First-principles data

formula & symmetry & case & theory & remark & result & measured \\
\hline
tetragonal Cd2BeSTe2 & #119 & - & DFT (LDA) & - & C13 49.24 GPa; C33 83.55 GPa; C44 30.34 GPa; Hill-averaged Poisson ratio 0.327; longitudinal sound speed in the polycrystalline material 3.981 km s⁻¹; S-wave velocity of the polycrystalline material 2.016 km s⁻¹ & - \\
tetragonal Al2InP2As & #119 & - & PET-OMat-S (machine-learned potential) & - & average volume per atom 23.5 Å^3/atom & - \\
rhombohedral AuBa2O2I & #166 & - & DFT (PBEsol) & - & frequency of the lowest Γ-point optical mode (negative values denote imaginary frequencies) 41.94 cm⁻¹; average high-frequency dielectric constant 4.200; average lattice thermal conductivity at room temperature 2.590 W/m-K; phonon thermal conductivity perpendicular to the c-axis at room temperature 2.770 W/m-K; c-axis component of the lattice thermal conductivity tensor at room temperature 2.230 W/m-K; average lattice thermal conductivity of the isotopically pure crystal at room temperature 2.594 W/m-K & - \\
BaZn2SnGe & Imm2 & - & DFT (PBEsol) & - & average volume per atom 23.0 Å^3/atom & - \\
monoclinic Cu3ScY2O6 & #12 & - & DFT (r2SCAN) & without LO-TO splitting & maximum zone-center phonon frequency (no LO-TO splitting) 687 cm⁻¹ & - \\
tetragonal Cd2Sr2SiGe & #99 & - & DFT (r2SCAN) & - & frequency of the lowest Γ-point optical mode (negative values denote imaginary frequencies) 81.70 cm⁻¹ & - \\
Ir2PtNiAl2 & P4mm & - & DFT (r2SCAN) & without LO-TO splitting & maximum zone-center phonon frequency (no LO-TO splitting) 393 cm⁻¹ & - \\
orthorhombic Al2V & #65 & - & DFT (r2SCAN) & - & room-temperature resistivity 26.4 μΩ·cm & - \\
AgCuAl4 & P4/mmm & on the lattice of AgCuGa4 & DFT (r2SCAN) & - & ⟨dNN⟩ 2.519 Å; ⟨d⟩ from the Al site to its 9 NNs 2.744 Å & - \\
rhombohedral Al2Ga3N4Sb & #160 & - & PET-OMAD-S (machine-learned potential) & without LO-TO splitting & maximum zone-center phonon frequency (no LO-TO splitting) 754 cm⁻¹ & - \\
cubic VTaSc6O2 & #225 & - & DFT (PBEsol) & - & C44 73.37 GPa; maximum atom-resolved spin moment 2.323 Bohr magnetons; Hill-averaged Poisson ratio 0.295; longitudinal sound speed in the polycrystalline material 5.756 km s⁻¹; S-wave velocity of the polycrystalline material 3.102 km s⁻¹; θD^el 403.8 K & - \\
monoclinic Al3Zn & #12 & - & HSE12s+SOC & - & average DOS within approximately ±0.2 eV of the Fermi level 0.325 states/eV per atom; average vF 13.39 10⁵ m/s & - \\
monoclinic In4B2N4AsP & #8 & - & PET-OMat-S (machine-learned potential) & - & formation enthalpy -0.10 eV atom⁻¹ & - \\
monoclinic BaNaBO3 & #12 & - & DFT (r2SCAN) & - & average volume per atom 13.5 Å^3/atom & volume = 13.51 Å³/atom (diffraction) \\
trigonal Ti6N & #162 & - & optB88-vdW & - & average DOS within approximately ±0.2 eV of the Fermi level 0.879 states/eV per atom & - \\
orthorhombic PdAgO2 & #47 & in the AgCuO2 lattice & PBEsol+DMFT & - & maximum PM-phase persistent d-shell moment 0.018 Bohr magnetons; maximum equal-time d-shell moment 0.861 Bohr magnetons; effective mass enhancement 1.013 & - \\